First-principles data

Im-3m V(110) on Ibam SiS2(110) by r2SCAN+rVV10 => shortest distance across 2.22 Å, interface dipole 0.133 eV
baddeleyite (ZrO2) by DFT (r2SCAN) => density 5.78 g/cm³, energy above competing phases -364 meV/atom, cohesive energy 7.53 eV/atom [experimental value: density = 5.65 g/cm³ (monoclinic), cohesive energy = 7.59 eV per atom (atomization enthalpy at 298 K, from measured heats, thermochemical cycle)]
fcc Cu (111)/cubic Pd3Sn (111) interface, fit 2 by r2SCAN+rVV10 => work of separation 2.93 J/m², shortest distance across 2.46 Å, contact potential 0.342 eV
hexagonal AlN (10-10)/enargite Cu3AsS4 (110) interface by r2SCAN+rVV10 => work of separation 0.959 J/m², shortest distance across 1.96 Å, interface dipole -0.340 eV
KTa0.5Sb0.5O3/Sr0.5Pb0.5TiO3 on CaZr0.75Ti0.25O3(001) by a dielectric-dependent hybrid + SOC (remark: this method failed a lab check: barrier for electrons) => electron barrier from the first layer into the second -0.965 eV
tetragonal BaNb7O9 (001)/hexagonal SrAgP (10-10) interface by r2SCAN+rVV10 (remark: this method failed a lab check: work of separation) => work of separation 0.775 J/m²
Mo0.75W0.25Se2 on GaTe by HSE06 with r2SCAN's spin-orbit shift => calculated lower sheet's gap 2.11 eV, calculated upper sheet's gap 1.78 eV
MoPt2-type VPt2 in Immm by DFT (r2SCAN) => formation energy -0.62 eV per atom [experimental value: formation enthalpy = -0.3856 eV/atom (direct synthesis calorimetry at 1473 K)]
β-ThCl4 (101)/tetragonal CuInSe2 (110) interface by r2SCAN+rVV10 => work of separation 0.403 J/m², shortest distance across 2.69 Å, interface dipole 0.437 eV
C2/c Nb2O5(100) on Fm-3m Rb2S(111) by r2SCAN+rVV10 with HSE06 band edges => valence offset (film less substrate) -3.43 eV, conduction offset (film less substrate) -2.28 eV
cubic YSb (100)/tetragonal AgGaSe2 (101) interface by r2SCAN+rVV10 (remark: this method failed a lab check: work of separation) => work of separation 0.689 J/m²
LaOBr/HfS2 vdW heterojunction by HSE06 with r2SCAN's spin-orbit shift => calculated lower sheet's gap 2.01 eV, calculated upper sheet's gap 5.54 eV
Pm-3n Nb3Au(110) on Ima2 Ca2Al2O5(010) by r2SCAN+rVV10 with HSE06 band edges (remark: this method failed a lab check: a barrier's change between two metals on one substrate) => electron barrier 1.21 eV, hole barrier 4.07 eV
Pb(111) on TiO2(001) (anatase structure) by r2SCAN+rVV10 with HSE06 band edges => electron barrier 0.0629 eV
cubic ScS (100)/cubic LuS (100) interface by r2SCAN+rVV10 => work of separation 1.75 J/m², shortest distance across 2.62 Å, contact potential 0.320 eV
PtSTe/HfSSe vdW heterojunction by r2SCAN+rVV10 with HSE06 band edges (remark: this method failed a lab check: barrier for holes) => hole barrier from the lower sheet into the upper -1.09 eV